NaAl₃P₂Se₂ [P4̄m2, no. 115]; DD-r2SCANH with spin-orbit coupling; calculated band gap 3.1 eV
KFeIrF₇ [Imma, no. 74]; r2SCAN meta-GGA; calculated band gap 0.4 eV
Na₃MnO₄ [Pmn2₁, no. 31]; r2SCAN+rVV10; calculated band gap 1.8 eV
LiMgHf₃F₁₅ [Pm, no. 6], no spin; r2SCAN meta-GGA; calculated band gap 5.5 eV
molybdenum ditelluride [P31m, no. 157]; HSE06 hybrid DFT; calculated band gap 0.0 eV [lab value: MoTe2 (2H): band gap 1.0 eV (indirect)]
Sr₃SnSe₄ [Fmm2, no. 42]; DD-RSH-CAM with spin-orbit coupling; calculated band gap 1.9 eV
Be2SiO4 [Imma]; HSE06 hybrid DFT; calculated band gap 8.5 eV [lab value: Be2SiO4 (R-3): band gap 8.5 eV (single crystal, 300 K, estimate from VUV reflection and luminescence excitation spectra)]
Tl2Ca3(CN2)4 [C2/m]; HSE06 hybrid DFT; calculated band gap 2.7 eV
SrMoF₆ [Fm3̄m, no. 225]; HSE06 hybrid DFT; calculated band gap 2.3 eV
HgZnS2 [I-42d]; r2SCAN+rVV10; calculated band gap 1.0 eV
CsAuClF [C2/m, no. 12]; HSE06 hybrid DFT; calculated band gap 4.5 eV
MnVO₃ [Cmcm, no. 63]; r2SCAN+U; calculated band gap 2.2 eV
Tl₂Sn₂S₅ [C2/c, no. 15]; DFT (PBE); calculated band gap 1.4 eV [lab value: band gap 1.17 eV]
ordered Rb₀.₅Li₀.₅LuO₂ [P6̄m2, no. 187]; r2SCANh; calculated band gap 4.4 eV
LiOH [P4/nmm]; optB86b-vdW; calculated band gap 4.2 eV
HB₃O₅ [Cmc2₁, no. 36]; DFT (PBE); calculated band gap 7.0 eV
KTl₂CrCl₆ [R3̄, no. 148]; HSE06 hybrid DFT; calculated band gap 3.4 eV
RbNbF6 [Fm-3m]; HSE06 hybrid DFT; calculated band gap 7.8 eV
B3 beryllium telluride; r2SCAN+rVV10; calculated band gap 2.3 eV [lab value: band gap 2.8 eV (zinc blende, 300 K, indirect, optical reflection)]
Rb₂CuSb [Cmme, no. 67]; HSEsol; calculated band gap 1.6 eV
LiSc₄Sn₃ [P3̄1m, no. 162]; DFT (PBE); calculated band gap 0.0 eV
RbAgF₄ [C2/m, no. 12]; HSE06 hybrid DFT; calculated band gap 4.1 eV
Sr₂TaO₃N [P4₂/m, no. 84]; r2SCANh; calculated band gap 2.0 eV
SrLaTaO₅ [C2, no. 5]; HSE06 hybrid DFT; calculated band gap 5.3 eV